MS-B86bl run on Au4InSnSb2 (space group I4/mmm), (100) surface, 5.6 Å film finished: work function = 4.31 eV
WC run on As2La3P (100) surface (space group Immm), 8.6 Å film finished: VBM depth below vacuum = 3.23 eV
LDA run on Fe2MgSc3 (110) surface (space group P4/mmm), 11.0 Å film (remark: doubtful: the result may owe much to the strain of another method's geometry) finished: near-Fermi-level density of states (DOS, window half-width ≈ 0.2 eV) = 1.164 states/eV per atom, spin polarisation of the electronic states near the Fermi level = -20.83 %
PET-OMAD-S (machine-learned potential) run on Cl6NbRb (11-20) surface (space group R-3m), 19.2 Å film finished: surface energy γ = 0.02 J m⁻²
PBEsol run on Ba2CaMg3 (space group P4/mmm), point defect La(Ca), 1 in 4 finished: near-Fermi-level density of states (DOS, window half-width ≈ 0.4 eV) = 0.946 states/eV per atom
PBEsol run on BaNiO3 (space group P63mc) finished: lattice constant a = 5.587 angstrom, unit-cell edge length c = 4.792 angstrom, ρ_calc = 6.256 g/cm^3, nearest-neighbor distance averaged over all atoms = 2.054 angstrom, minimum interatomic distance = 1.866 angstrom; vs experimental value: a = 5.631, c = 4.808 Å (diffraction)
r2SCAN+SOC run on Ag2Cu3 (space group R-3m) finished: near-Fermi-level density of states (DOS, window half-width ≈ 0.2 eV) = 0.279 states/eV per atom
PBEsol run on β-molybdenum digermanide, point defect Zn(Ge), 1 in 18 (remark: doubtful: the average over energy may be far from the value at the Fermi level itself, and can even change the other way) finished: near-Fermi-level density of states (DOS, window half-width ≈ 0.4 eV) = 0.316 states/eV per atom
SevenNet-l3i5 (machine-learned potential) run on Y2PtGa8 (space group P4/mmm), neutral Ga vacancy (site 3 of 3), 33-atom cell, from the pure elements finished: ΔEf = 0.52 eV
WC run on Ge6SiSn5 (space group P1), point defect V(Sn)^0 (next to 1 Ge and 3 Sn), 24-atom cell, from the pure elements (remark: doubtful: it includes the strain energy of another functional's geometry) finished: ΔEf = 1.15 eV
r2SCAN run on NbRu5Si4 (space group P4/mmm), (101) surface, 8.6 Å film finished: work function = 4.23 eV
MACE-MPA-0 (machine-learned potential) run on HfZrMo (space group I4mm) finished: elastic tensor component C44 = 28.21 GPa, Hill-averaged Poisson ratio = 0.378, longitudinal sound speed in the polycrystalline material = 3.983 km/s, vt (polycrystal) = 1.766 km/s, Debye temperature from elastic constants = 217.4 K
LDA run on potassium dichloroiodate(I) (space group C2/c), (001) surface plane, 17.3 Å film finished: computed direct gap Eg,dir = 2.223 eV
PBEsol run on Ca2In3Pd2 (110) surface (space group C2/m), 8.0 Å film finished: surface energy γ = 1.08 J m⁻²
r2SCAN run on L12 TiPt3 (space group Pm-3m), Al substituting for Pt, 1 in 24 finished: energy of substitution = 0.26 eV
PBEsol run on Ge7Ta10 (11-20) surface (space group P-31m), 7.7 Å film finished: near-Fermi-level density of states (DOS, window half-width ≈ 0.2 eV) = 0.525 states/eV per atom
PET-MAD-S 1.6 (machine-learned potential) run on TiY8 (space group I4/mmm) finished: lowest zone-center optical phonon frequency (negative if imaginary) = 75.39 cm^-1
r2SCAN run on ordered Ge0.75Si0.25 (space group Pm), point defect V(Ge)^0 (site 3 of 12), 64-atom cell, Si-rich (remark: doubtful) finished: ΔEf = 3.25 eV
v2-sregTM run on MgScY (100) surface (space group P4/nmm), 6.7 Å film finished: work function = 3.24 eV
r2SCAN+rVV10 run on GeInTe3 (space group P-31m) finished: ΔEf = -0.26 eV/atom
HSE06 run on Cd5S5TeZn (space group Cm), point defect Cl(S) (site 3 of 5), 1 in 15 finished: computed maximum bandgap in the neighbourhood of the Fermi energy = 1.221 eV, computed ε(lowest unoccupied) − ε(highest occupied) = 0.000 eV
r2SCAN run on Hf4TiN5 (space group I4/m), (001) surface, 4.5 Å film finished: near-Fermi-level density of states (DOS, window half-width ≈ 0.2 eV) = 0.532 states/eV per atom
r2SCAN run on Co2RuNiCu3 (space group Fmm2) finished: magnetization M = 0.65 Bohr magnetons per atom
PBEsol run on Nb5Pd4As4 (space group I4/m), (110) surface, 22.2 Å film finished: work function = 4.28 eV
PET-OMat-S (machine-learned potential) run on Al2As2BP (space group P3m1) finished: elastic tensor component C44 = 40.57 GPa, Hill-averaged Poisson ratio = 0.269, empirically predicted hardness HV = 6.688 GPa, longitudinal sound speed in the polycrystalline material = 6.344 km/s, vt (polycrystal) = 3.566 km/s, Debye temperature from elastic constants = 438.8 K
HSE06 run on Mg2CdZn3S6 (space group Cm) finished: computed maximum bandgap in the neighbourhood of the Fermi energy = 3.269 eV, computed ε(lowest unoccupied) − ε(highest occupied) = 3.269 eV
CHGNet 0.3.0 (machine-learned potential) run on GeTi2 (10-10) surface (space group P-62m), 6.0 Å film finished: surface energy γ = 1.35 J m⁻²
r2SCAN run on InIrRhTi (space group I-4m2), point defect Sn(In), 1 in 8 finished: energy of substitution = -0.04 eV
HSE06+D3 run on O4PtSn (space group C2/m), free-standing 2D crystal, 3 layers finished: computed electronic band gap = 3.86 eV
r2SCAN run on C2NTi3 (010) surface (space group Immm), 4.3 Å film finished: near-Fermi-level density of states (DOS, window half-width ≈ 0.2 eV) = 0.300 states/eV per atom
optB88-vdW run on ordered W0.75Mo0.25 (space group P4/mmm), point defect Mo(W)^0 (next to 4 Mo and 4 W), 32-atom cell, W-rich finished: ΔEf = 0.02 eV
r2SCAN run on BaLiP (space group P63/mmc), point defect V(P)^0, 24-atom cell, from the pure elements finished: ΔEf = 4.35 eV